First-principles data

La₂BeAs₂Te (P6̄m2) by PBEsol => lattice constant a 4.595 Å, cell length c 10.75 Å, ρ 4.765 g/cm³, avg. NN distance r_NN 2.566 Å
PbFCl (P63/mmc), +0.5% uniaxial strain along [0001] by PBE => conduction-band effective mass 0.60 m_e
SnGeC₁₄ (P4̄m2) by PBE => lowest q = 0 optical phonon frequency ν_opt (minus sign if imaginary) 219.0 1/cm, one-third of the trace of the high-frequency dielectric tensor 7.128
vacancy-ordered double perovskite Rb₂TeCl₆ by PBE (remark: without LO-TO splitting) => highest Γ-point phonon frequency 277 1/cm [measured: highest zone-centre phonon = 300 cm⁻¹ (powder, Raman)]
wurtzite HgTe, (112̄0) biaxial strain, ε = +1.2% by SevenNet-l3i5 (machine-learned potential) (remark: without LO-TO splitting) => highest Γ-point phonon frequency 125 1/cm [measured: HgTe (zinc blende, F-43m): highest zone-centre phonon = 116 cm⁻¹ (film, 1.5 K, resonant Raman scattering)]
C54 TiGe₂, (001) biaxial strain, ε = -2.25% by r2SCAN => average DOS within approximately ±0.2 eV of the Fermi level 0.348 states/eV per atom, strain energy E_s 12.89 meV/atom, mean in-plane stress σ_∥ (positive = tensile) -5.811 GPa
ZnCdO₂ (P3m1), -2% [0001] uniaxial strain by PBEsol => mean ε_trans 0.857 %
SnGe₉Si₆ (P3m1) by GFN1-xTB (tight binding) => lowest q = 0 optical phonon frequency ν_opt (minus sign if imaginary) 26.56 1/cm
CrSBr (Pmmn), magnetic ordering: ferromagnetic by optB88-vdW => maximum spin magnetic moment on a single atom 3.045 μ_B [measured: CrSBr (Pmmn): ordered moment = 3.09 μB (for Cr, at 1.8 K, by neutron diffraction, on a powder)]
Ni3Cu (Pmmm) by AM05 => enthalpy of formation 0.03 eV/atom
TiSiC2 (P63mc), -3% uniaxial strain along [1-100] by PBE (remark: without LO-TO splitting) => highest Γ-point phonon frequency 788 1/cm
V₃Al₃N₈ (P6̄), lattice fixed to that of Ga₃V₃N₈ by PBEsol => average DOS within approximately ±0.4 eV of the Fermi level 0.169 states/eV per atom
WSiC₂ (Cm), -2.4% biaxial strain in (001), no Poisson relaxation by r2SCAN => average DOS within approximately ±0.4 eV of the Fermi level 0.300 states/eV per atom, strain energy E_s 25.77 meV/atom, mean in-plane stress σ_∥ (positive = tensile) -15.34 GPa
Cd₂SeTe (P3m1), (0001) biaxial strain, ε = -3% by PBE (remark: doubtful: the gap is so narrow that the bands may be crossed or inverted) => calculated band gap 0.10 eV
GaNaSe₂ (I4/mcm) by LDA (remark: doubtful: it includes the strain energy of another functional's geometry) => enthalpy of formation -0.86 eV/atom
Pt (Fm3̄m) by PBEsol => incompressibility 290 GPa [measured: bulk modulus = 278.3 GPa (fcc)]
NbVLi₂O₆ (R3) by CHGNet 0.3.0 (machine-learned potential) => Voigt–Reuss–Hill shear modulus 44.22 GPa, VRH Young's modulus 111.7 GPa, elastic tensor component C11 143.7 GPa, elastic tensor component C12 40.68 GPa, elastic tensor component C13 49.79 GPa, elastic tensor component C33 140.6 GPa
ZrNbCN (P3m1) by PET-OMat-S (machine-learned potential) => incompressibility 244 GPa
TaHfCSi (R3m), P = 10 GPa by r2SCAN => mean atomic volume 14.0 Å3/atom
Ti₃ZrO₈ (C222) by revTPSS => calculated lowest direct bandgap 2.348 eV
FeCo2Ni (P-6m2) by PET-OMat-S (machine-learned potential) => mean atomic volume 10.8 Å3/atom
CdMg₂O₃ (C2/m), (100) biaxial strain, ε = -0.75% by PET-OMAD-S (machine-learned potential) => strain energy E_s 1.024 meV/atom, mean in-plane stress σ_∥ (positive = tensile) -2.070 GPa
Ni2P (P-62m) by PBE (remark: doubtful: it includes the strain energy of another functional's geometry) => enthalpy of formation -0.46 eV/atom [measured: formation enthalpy = -184.9 kJ/mol, or -0.6388 eV/atom (hexagonal, 298 K)]
V₂CaBaO₆ (P4/mmm), magnetic ordering: ferromagnetic by PBE => lattice constant a 3.890 Å, cell length c 7.756 Å, ρ 5.309 g/cm³, avg. NN distance r_NN 2.079 Å